Calculated properties

Within LDA, SrCu₂O₃ (Cmmm) (external pressure of 3 GPa) is found to have an electronic DOS in a window of about ±0.2 eV centered on the Fermi energy of 0.296 states/eV per atom. Within r2SCAN, ordered Mg₀.₇₅Zn₀.₂₅S (C2/m) (-2.4% (010) biaxial strain) is found to have a unit-cell edge length a of 11.81 Å, a unit cell dimension b of 3.706 Å, a length of lattice vector c of 6.175 Å, a theoretical density of 3.326 g/cm³, an average distance from each atom to its closest neighbor of 2.512 Å and a shortest Zn–neighbor distance in the first coordination shell of 2.497 Å. ordered Ta₀.₅Nb₀.₅As₀.₅P₀.₅ (Imm2) (+2% [100] uniaxial strain) was studied in PET-OMat-S (machine-learned potential), where its cell volume per atom equals 17.0 Å³/atom. Within mBJ, ordered Mg₀.₅Zn₀.₅Ga₂O₄ (F4̄3m) is found to have an electron band mass of 0.36 m_0. Within GW (G0W0@PBEsol), ordered W₀.₅Mo₀.₅Se₂ (Pmma) is found to have a calculated band gap of 1.07 eV. Experiment gives W0.5Mo0.5Se2 (monolayer, P63/mmc) an optical gap of 1.65 eV (monolayer, 12 K, photoluminescence). BiNbC₂ (P6₃mc) (external pressure of 0.5 GPa) was studied in r²SCAN+D3(BJ)-ATM, where its calculated direct gap Eg,dir equals 1.374 eV. Within PBE, CaCd₂ (I4/mmm) is found to have a calculated band gap of 0.00 eV. Within MACE-MPA-0+D3(BJ) (machine-learned potential), GaAl₆Sb₇ (R3m) is found to have a G_VRH of 25.61 GPa, a Young's modulus E in the Hill approximation of 67.37 GPa, a c11 of 100.9 GPa, a c12 of 43.87 GPa, a c13 of 37.51 GPa and a c33 of 107.1 GPa.